| crystal | symmetry | system | functional | remark | result | measured |
|---|---|---|---|---|---|---|
| Pd₂PtMg₃ | P4/mmm | (110) surface, 12.7 Å film | HSE06 | - | DOS near EF (about ±0.2 eV) 0.350 states/eV per atom | - |
| In2BPAs2 | Imm2 | (010) surface, 7.8 Å film | HSE06 | doubtful: it includes the strain energy of another functional's geometry | specific surface energy 0.50 J/m² | - |
| SrLa2 | P-3m1 | (10-11) surface, 15.5 Å film | vdW-DF-C09 | - | specific surface energy 0.96 J/m² | - |
| NbTaSc₂O₈ | Cm | - | SevenNet-l3i5+D3(BJ) (machine-learned potential) | - | volume per atom 13.9 A^3/atom | - |
| CdAg₂SiS₄ | I-42m | (100) surface, 11.0 Å film | PBEsol | - | theoretical lowest direct bandgap 1.385 eV | bulk CdAg2SiS4 (Pmn21): band gap 2.56 eV (powder, diffuse reflectance) |
| CdAgKS₂ | P2/c | neutral antisite Ag on the Cd sublattice (Ag_Cd), 30-atom cell, from the pure elements | PBEsol | - | defect formation energy 1.54 eV | - |
| fergusonite yttrium orthoniobate | - | Ga at the Nb position (Ga_Nb), 1 in 4 | DSH | doubtful | theoretical widest band gap in the vicinity of the Fermi level 3.838 eV | undoped YNbO4 (C2/c): optical gap 4.1 eV (absorbance spectrum) |
| In₂Cd₃O₆ | R3m | P at the O position (P_O) (site 3 of 6), 16.7% P | optB86b-vdW | - | theoretical energy of the lowest unoccupied state relative to the highest occupied state 0.000 eV | - |
| MoTa₃ | P4/nmm | neutral Ta vacancy (V_Ta) (next to 4 Mo and 10 Ta), 32-atom cell | LDA | - | DOS near EF (about ±0.4 eV) 1.118 states/eV per atom | - |
| Nb₂SnBaO₈ | C2/m | - | r2SCAN | - | volume per atom 17.3 A^3/atom | - |
| Ag₂SrGeSi | I4mm | (100) surface, 6.6 Å film | r²SCAN+rVV10 | - | specific surface energy 1.19 J/m² | - |
| Ni₂La₂GeSi | P-6m2 | (11-20) surface, 4.1 Å film | r2SCAN | - | specific surface energy 1.34 J/m² | - |